Simulation summary

1. LaOsSi3 (space group I4mm): r²SCAN resistivity at 300 K (a) 38 μΩ cm, resistivity at 300 K (c) 23 μΩ cm
2. Zr3RhIrIn3 (space group P-6): r²SCAN resistivity at 300 K (a) 56 μΩ cm, resistivity at 300 K (c) 15 μΩ cm
3. YPtP (space group P6̄m2): PBEsol with spin–orbit coupling resistivity at 300 K (a) 32 μΩ cm, resistivity at 300 K (c) 28 μΩ cm
4. orthorhombic SrNbO₃: r²SCAN resistivity at 300 K (a) 11 μΩ cm, resistivity at 300 K (b) 11 μΩ cm, resistivity at 300 K (c) 11 μΩ cm [lab value: SrNbO3 (Pnma): resistivity 38 μΩ cm (film, 295 K, van der Pauw)]
5. PdTeI (space group P42/mmc): r²SCAN resistivity at 300 K (a) 350 μΩ cm, resistivity at 300 K (c) 26 μΩ cm
6. HfGeS (space group P4/nmm): PBEsol with spin–orbit coupling resistivity at 300 K (a) 16 μΩ cm, resistivity at 300 K (c) 120 μΩ cm
7. Zr₂Pd₃Cu (space group P4mm): r²SCAN resistivity at 300 K (a) 9.8 μΩ cm, resistivity at 300 K (c) 16 μΩ cm
8. ThIrSi3 (space group I4mm): PBEsol with spin–orbit coupling resistivity at 300 K (a) 30 μΩ cm, resistivity at 300 K (c) 60 μΩ cm